DFT results

PbZr3O4F6 [Fm-3m], at p = 4 GPa by r2SCAN => lowest optical-branch frequency at the BZ center (negative for an imaginary mode) 61.89 1/cm
Cu2ZrPd [P4/mmm] by LDA (remark: doubtful: it includes the strain energy of another functional's geometry) => ΔEf -0.10 eV atom⁻¹
Cs2LiSbI6 [Fm-3m] by r2SCAN => electron effective mass 0.36 m_e
CaSnMoO6 [P312] by SevenNet-0 (machine-learned potential) (remark: without LO-TO splitting) => maximum zone-center phonon frequency (no LO-TO splitting) 703 1/cm
Hf2Ta2NbC5 [R-3m], biaxially strained by +1% in the (0001) plane by PBEsol => lattice parameter along the a axis 3.218 Å, length of lattice vector c 38.77 Å, mass per unit volume 12.49 g/cm³, mean NN distance 2.252 Å, minimum first-shell distance around Hf 2.285 Å, d_max from Hf to its first coordination shell 2.305 Å
PbSnBr6 [P312] by MS2 (remark: doubtful: it includes the strain energy of another functional's geometry) => ΔEf -0.85 eV atom⁻¹
TaVO5 [I4mm], at p = 4 GPa by PBE => lattice parameter along the a axis 5.101 Å, length of lattice vector c 9.010 Å, mass per unit volume 4.419 g/cm³, mean NN distance 1.792 Å, minimum first-shell distance around Ta 1.864 Å, d_max from Ta to its first coordination shell 1.919 Å
La3Mn5ZrO14 [P321] by PBE+U => ΔEf -2.75 eV atom⁻¹
Ga6PN5 [P31m], biaxially strained by +1% in the (0001) plane by PBEsol => calculated energy band gap 1.25 eV
B4P2AsSb [Cm] by GFN1-xTB (tight binding) => lowest optical-branch frequency at the BZ center (negative for an imaginary mode) 113.8 1/cm
Ta2HfNbCo6Ga2 [P3m1] by optB88-vdW => cell volume per atom 13.4 Å^3/atom
BSb [F-43m] by PBE+D3 => electron effective mass 0.33 m_e
Sn3Ge3Si2 [Pmm2], -1% uniaxial strain along [010] by PET-OMAD-S (machine-learned potential) => total energy per atom referenced to zero strain 0.628 meV per atom, uniaxial stress (tension positive) -0.774 GPa
CoAl4 [C2/m], at 10 GPa by PBE => D(E) averaged from about 0.2 eV below to about 0.2 eV above EF 0.409 states/eV per atom
Na4BaCS [P-6m2] by PBEsol => D(E) averaged from about 0.2 eV below to about 0.2 eV above EF 0.319 states/eV per atom
Sr2ZrSnO6 [C2/m], biaxially strained by +1.5% in the (001) plane by HSE06@PBE => calculated energy band gap 5.38 eV
ordered W0.5Mo0.5Te2 [P-6m2] by rev-vdW-DF2 => electron effective mass 0.46 m_e
ordered Sn0.25Ge0.75 [P3m1] by PET-OMat-S (machine-learned potential) => ΔEf 0.05 eV atom⁻¹
Al [Fm-3m] by PBE => cell volume per atom 16.5 Å^3/atom [experiment: volume = 16.41 Å³/atom (diffraction)]
Hg4SSe2Te [P3m1] by Stillinger-Weber (force field) => lowest optical-branch frequency at the BZ center (negative for an imaginary mode) 16.14 1/cm
Cs3TaO8 [I-42m] by WC => calculated Eg (direct) 3.400 eV
ordered Sn0.5Si0.5O2 [Cmmm], +1% axial strain along [001] at fixed cross-section by PBE => calculated energy band gap 1.66 eV
Hf2ZrNbO8 [Pmm2] by PBEsol => lattice parameter along the a axis 3.556 Å, unit-cell edge length b 3.556 Å, length of lattice vector c 10.19 Å, mass per unit volume 8.622 g/cm³, mean NN distance 2.057 Å, minimum first-shell distance around Zr 2.070 Å
LaB6 [Pm-3m] by LDA => D(E) averaged from about 0.2 eV below to about 0.2 eV above EF 0.130 states/eV per atom